Calculated properties

When Al2InSb3 (space group Imm2, #44) is calculated with PET-MAD-S 1.6 (machine-learned potential), the ΔH_f is -0.25 eV/atom.
In experiments on unstrained Fe3PO7 (R3m), the density is 4.06 g/cm³ (single crystal, 298 K, X-ray diffraction). In experiments on unstrained Fe3PO7 (rhombohedral, hexagonal setting, R3m), a = 8.006, c = 6.863 Å (300 K, powder X-ray diffraction). We ran PBE on grattarolaite (Fe3PO7) (space group R3m) (-1.2% biaxial strain in the (0001) plane) (remark: not the ground state) and found that its a is 8.087 Å, its lattice constant c is 7.090 Å, its density is 3.852 g cm⁻³, its ⟨d_NN⟩ is 1.761 Å, its shortest P–X distance (X in the first shell) is 1.548 Å and its first-shell P bond distance (max.) is 1.589 Å.
We ran PW91 on Pb2CGe (space group P3m1) (remark: doubtful) and found that its average DOS within approximately ±0.2 eV of the Fermi level is 0.307 states/eV per atom.
When KCr3O8 (space group C2/m) (-2% uniaxial strain along [001]) is calculated with LDA, the max. atomic spin moment m_s is 1.703 Bohr magnetons.
We ran PBE on Zr3N4 (space group I-43d) (remark: doubtful) and found that its orientationally averaged effective hole mass (harmonic average) is 1.268 m0.
We ran HSE06 on a sheet of Sb4S3Se3 (biaxial strain ε_∥ = -1%) (remark: doubtful) and found that its E_vac − E_VBM is 5.94 eV.
When SiC (cubic, F-43m) is measured, the smallest direct gap is 6.0 eV (300 K). We ran HSE06@PBE on 4H-SiC (space group P63mc) and found that its theoretical lowest direct bandgap is 4.410 eV.
When AlYO3 (space group Imma, #74) (uniaxially strained by +0.75% along [001]) is calculated with HSE06@PBE, the theoretical E_g is 6.23 eV.
We ran PBEsol on MnPb2S3 (space group C2/m, #12) (+1.6% equibiaxial strain in (100), other strain components zero) and found that its ⟨d_NN⟩ is 2.774 Å, its shortest S–X distance (X in the first shell) is 2.619 Å and its first-shell S bond distance (max.) is 2.982 Å.
We ran PET-OMat-S (machine-learned potential) on W (space group P63/mmc) and found that its lowest zone-center optical phonon frequency (negative if imaginary) is 10.92 cm-1.
We ran PBE on SnSi11 (space group Cm) (remark: doubtful: the gap is so narrow that the bands may be inverted) and found that its orientationally averaged effective hole mass (harmonic average) is 0.215 m0.
When AlScO3 (perovskite, Pnma) is measured, the longitudinal speed of sound is 10.08 km/s (isotropic aggregate) and the transverse speed of sound is 5.72 km/s (isotropic aggregate value). When AlScO3 (space group R3c, #161) is calculated with PBE, the elastic modulus C13 is 89.43 GPa, the elastic modulus C33 is 245.6 GPa, the elastic modulus C44 is 96.08 GPa, the Poisson's ratio (Voigt–Reuss–Hill average) is 0.267, the polycrystalline longitudinal sound velocity is 8.832 km/s and the S-wave velocity of the polycrystalline material is 4.982 km/s.
When TaMoN (space group P3m1) is calculated with TPSS, the ΔH_f is -0.45 eV/atom.
We ran PBE on antifluorite Li2Se (space group Fm-3m, #225) and found that its static ε_r is 8.2.
When Nb2CdSr3O9 (space group P-3m1, #164) is calculated with r²SCAN+rVV10, the theoretical E_g is 3.37 eV.
Measurements on RbBr (Fm-3m) find a band gap of 7.5 eV (at an uncertain temperature). We ran PBE0 on RbBr (space group F-43m) and found that its theoretical lowest direct bandgap is 6.010 eV.
When SnV2O6 (space group R3m, #160) is calculated with PBE+U, the a is 9.966 Å and the lattice constant c is 14.12 Å.
We ran PET-OMAD-S (machine-learned potential) on HfPtS4 (space group C2/m) (remark: doubtful: it includes the strain energy of another functional's geometry) and found that its ΔH_f is -0.92 eV/atom.
When Rb2InScF6 (space group Fm-3m) is calculated with PBEsol, the atomic volume is 19.1 Å3/atom.
In the lab, PbO (P4/nmm) shows a volume of 19.64 Å³/atom (diffraction). When PbO (space group Cmce, #64) is calculated with rev-vdW-DF2, the atomic volume is 19.1 Å3/atom.
When PbGe (space group F-43m) is calculated with LDA, the incompressibility is 45 GPa.
When Cu4BN2Cl (space group P4/mmm, #123) is calculated with PET-OMat-S (machine-learned potential), the ΔH_f is 0.12 eV/atom.
We ran r2SCAN on Sb (space group Fm-3m, #225) and found that its average DOS within approximately ±0.2 eV of the Fermi level is 0.684 states/eV per atom and its average Fermi velocity is 14.19 10⁵ m/s.
When ScTiBe2Si2 (space group P-3m1, #164) (under an applied pressure of 4 GPa) is calculated with SevenNet-0 (machine-learned potential), the atomic volume is 13.3 Å3/atom.
We ran PBEsol on MgSiAs2 (space group Pna21, #33) and found that its CBM effective mass is 0.37 m0.
We ran PET-OMAD-S (machine-learned potential) on TiSiC2 (space group P63mc) and found that its elastic modulus C44 is 43.47 GPa, its Poisson's ratio (Voigt–Reuss–Hill average) is 0.320, its polycrystalline longitudinal sound velocity is 8.838 km/s, its S-wave velocity of the polycrystalline material is 4.552 km/s and its Θ_D (elastic) is 669.5 K.
When Co2CuGe2 (space group Pmma, #51) (+1.6% equibiaxial strain in (100), other strain components zero) is calculated with PBE, the magnetic moment is 0.12 μ_B/atom.
When ScCsRb2F6 (space group I4/m, #87) (+2.4% equibiaxial strain in (110), other strain components zero) is calculated with HSE06, the theoretical E_g is 7.86 eV.
When PbBrI (space group P3m1, #156) ((0001) in-plane biaxial strain of +0.8%) is calculated with LDA, the atomic volume is 34.9 Å3/atom.
We ran PBEsol on hcp Mg (space group P63/mmc, #194) and found that its lowest zone-center optical phonon frequency (negative if imaginary) is 126.4 cm-1.
When GaScN2 (space group P3m1, #156) (under an applied pressure of 3 GPa) is calculated with PBE, the theoretical lowest direct bandgap is 2.250 eV.
When ZnMgCl4 (space group C2/m, #12) ((100) in-plane biaxial strain of +0.8%) is calculated with r²SCAN+D4, the CBM effective mass is 0.50 m0.